First-principles data

| Compound | Space group | Theory | Remark | Result | lab value |
|---|---|---|---|---|---|
| Li2SiO3 | Cmc21 | HSE06 | - | lattice parameter a 9.365 Å; c lattice constant 4.676 Å | a = 9.36, b = 5.395, c = 4.675 Å (diffraction, on the paper's own axes) |
| α-AlBO4Pb | - | r2SCAN+rVV10 | - | lattice parameter a 6.913 Å; cell parameter along the b axis 5.727 Å; c lattice constant 8.059 Å | a = 6.921, b = 5.713, c = 8.021 Å (diffraction, on the paper's own axes) |
| MnNi | P4/mmm | vdW-DF2 | - | lattice parameter a 2.622 Å; c lattice constant 3.653 Å | a = 2.61, c = 3.49 Å (diffraction) |
| yttrium trichloride | C2/m | BLYP | it relaxed far from the starting structure | lattice parameter a 7.117 Å; cell parameter along the b axis 12.328 Å; c lattice constant 11.056 Å; lattice parameter β 103.11 ° | a = 6.92, b = 11.94, c = 6.44 Å (diffraction, on the paper's own axes) |
| jadarite B3HLiNaO8Si | - | PBE | - | lattice parameter a 6.843 Å; cell parameter along the b axis 13.998 Å; c lattice constant 7.806 Å; lattice parameter β 124.45 ° | - |
| chalcopyrite CdGeP2 | I-42d | r2SCAN+rVV10 | - | lattice parameter a 5.740 Å; c lattice constant 10.788 Å | a = 5.741, c = 10.775 Å (chalcopyrite, 298 K) |
| GdH2NO5 | P2_1 | r2SCAN+D3 | - | lattice parameter a 6.268 Å; cell parameter along the b axis 3.715 Å; c lattice constant 7.677 Å; lattice parameter β 96.87 ° | - |
| TmAu3 | Pmmn | r2SCAN+D3 | - | lattice parameter a 4.936 Å; cell parameter along the b axis 6.014 Å; c lattice constant 5.064 Å | a = 5.068, b = 6.03, c = 4.93 Å (diffraction, on the paper's own axes) |